Simulation summary

Task: estimate the WC result for LaCsCl4 (R-3m).
Answer: volume per atom 32.6 Å^3/atom

Q: What does MACE-MPA-0 (machine-learned potential) give for YDy (P-6m2)?
A: The volume per atom is 32.1 Å^3/atom.

Task: estimate the PET-OMAD-S (machine-learned potential) result for monoclinic LiYO2 (P21/c) (-3.6% uniaxial strain along [010]).
Answer: volume per atom 12.6 Å^3/atom
In the lab, unstrained LiYO2 (P21/c) shows a volume of 12.87 Å³/atom (diffraction).

Task: estimate the DFT-PBEsol result for lithium niobate-type magnesium titanate.
Answer: volume per atom 10.2 Å^3/atom
As measured, MgTiO3 (R-3) has a volume of 10.25 Å³/atom (diffraction).